According to PET-OMat-S (machine-learned potential), monoclinic Fe₅CoNi₄ [P2/m, #10] (-0.5% (001) biaxial strain) has an average volume per atom of 11.1 A^3/atom. At the MACE-MPA-0 (machine-learned potential) level, orthorhombic BaCu₂SnSe₄ (CBTSe) [Ama2, #40] (-3% (001) biaxial strain) shows an average volume per atom of 26.3 A^3/atom. Measurements on unstrained BaCu2SnSe4 (Ama2) find a volume of 26.37 Å³/atom (298 K, diffraction). According to LAK, La2ScAlO6 [Fm-3m] has an average volume per atom of 12.3 A^3/atom. According to GGA-PBE, tetragonal YGaO₃ [I4/mcm, #140] has an average volume per atom of 11.3 A^3/atom. According to GGA-PBE, hexagonal In₂ZrN₂S₂ [P6̄m2, #187] (at 2 GPa) has an average volume per atom of 17.8 A^3/atom. According to PBE+D3(BJ), trigonal ordered In₀.₇₅Ga₀.₂₅Se [P3m1, #156] (-1% (101̄0) biaxial strain) has an average volume per atom of 27.6 A^3/atom. At the GGA-PBEsol level, tetragonal La₂NiGaSb₄ [P4̄m2, #115] shows an average volume per atom of 24.3 A^3/atom. According to LDA, MgGa2As2 [Cmmm] has an average volume per atom of 19.5 A^3/atom. According to GGA-PBEsol, orthorhombic CuSbF₄ [Cmmm, #65] (at 2 GPa) has an average volume per atom of 14.3 A^3/atom. According to GGA-PBE, Si3Ge3P8 [Pm] has an average volume per atom of 22.0 A^3/atom. According to revPBE+D3(BJ), hexagonal cadmium telluride has an average volume per atom of 34.4 A^3/atom. Experiment gives CdTe (F-43m) a volume of 34.01 Å³/atom (diffraction). According to r2SCAN+rVV10, trigonal Ta₂Re₂SeTe₇ [P3m1, #156] (at 3 GPa) has an average volume per atom of 24.3 A^3/atom. According to GGA-PBE, orthorhombic OsPAs [Pmn2₁, #31] (at 6 GPa) has an average volume per atom of 15.7 A^3/atom. According to GGA-PBE, cubic LiMn₂Te₄ [Fd3̄m, #227] (NM calculation) has an average volume per atom of 24.0 A^3/atom. At the GGA-PBEsol level, β-tridymite silica shows an average volume per atom of 17.1 A^3/atom. When it is measured, the volume is 15.23 Å³/atom (diffraction). According to GGA-PBE, orthorhombic Zr₃Ta₃In₄ [Amm2, #38] has an average volume per atom of 21.2 A^3/atom. At the GGA-PBEsol level, hexagonal Cs₆AuCuO₂ [P6̄m2, #187] shows an average volume per atom of 36.6 A^3/atom. According to r²SCAN, monoclinic In₅GaAs₆ [Cm, #8] (+1.2% (001) biaxial strain) has an average volume per atom of 28.0 A^3/atom. At the LDA level, orthorhombic In₃PAs₂ [C222₁, #20] shows an average volume per atom of 26.9 A^3/atom. According to LDA, hexagonal Na₂AlBC₂ [P6̄m2, #187] (at 4 GPa) has an average volume per atom of 11.2 A^3/atom. At the GGA-PBE level, rhombohedral TaNb₅N₆ [R32, #155] (at 3 GPa) shows an average volume per atom of 10.8 A^3/atom. According to RPBE, orthorhombic MgZn₂Se₃ [Imm2, #44] (uniaxial [001] strain of +1.5%) has an average volume per atom of 25.7 A^3/atom. According to PBE+U, tetragonal Sr₄IrMnO₈ [P4/mmm, #123] has an average volume per atom of 13.9 A^3/atom. According to r²SCAN, trigonal Ta₂NbCo₉ [P3̄m1, #164] (uniaxial [112̄0] strain of +3%) has an average volume per atom of 11.9 A^3/atom. According to LDA, rhombohedral CdZnSeTe [R3m, #160] has an average volume per atom of 27.4 A^3/atom. At the SevenNet-0 (machine-learned potential) level, tetragonal GeBiSbS₄ [I4̄m2, #119] shows an average volume per atom of 24.6 A^3/atom. According to PBE+D3(BJ), GaP [R-3m] has an average volume per atom of 20.7 A^3/atom. Experimentally, GaP (F-43m) has a volume of 20.24 Å³/atom (diffraction). At the PET-OMAD-S (machine-learned potential) level, trigonal ordered HgS₀.₅Te₀.₅ [P3m1, #156] shows an average volume per atom of 29.9 A^3/atom. At the GGA-PBE level, triclinic Li₂BiAsF₁₂ [P1̄, #2] (uniaxial [001] strain of +1%) shows an average volume per atom of 14.0 A^3/atom. According to SevenNet-l3i5 (machine-learned potential), CdMnO2 [R-3m] (at 5 GPa) has an average volume per atom of 12.0 A^3/atom. According to GFN1-xTB (tight binding), SnGe2Si [Cm] (R3m order with 25% unlike pairs) has an average volume per atom of 25.7 A^3/atom. According to GGA-PBEsol, monoclinic Sc₂RuAlO₆ [C2/m, #12] (at 12 GPa) has an average volume per atom of 10.3 A^3/atom.